First-principles data

HfWO5 (I4mm)
functional: PET-OMat-S+D3(BJ) (machine-learned potential)
cell volume per atom: 19.6 Å3/atom

WPO$_5$ (Pnma)
functional: DFT-PBEsol
cell volume per atom: 14.2 Å3/atom
experiment: WPO5 (Pna21): volume 13.67 Å³/atom (diffraction)

Hf$_2$Zr$_3$Pb (P$\bar{6}$m2)
functional: PET-OMat-S (machine-learned potential)
cell volume per atom: 23.6 Å3/atom

Zn$_3$SeTe$_2$ (C222)
functional: DFT-PBE
cell volume per atom: 24.7 Å3/atom

HfZr2Ti2N5 (R-3m), -2.4% biaxial strain in the (0001) plane
functional: SevenNet-l3i5 (machine-learned potential)
cell volume per atom: 10.9 Å3/atom

FeCoB (Ima2), -0.75% (001) biaxial strain
functional: MACE-MPA-0 (machine-learned potential)
cell volume per atom: 8.7 Å3/atom

MgZnO2 (Pmc21)
functional: DFT (LDA)
cell volume per atom: 11.5 Å3/atom

Pb$_2$GeSi$_5$ (Cm)
functional: MACE-MPA-0 (machine-learned potential)
cell volume per atom: 25.3 Å3/atom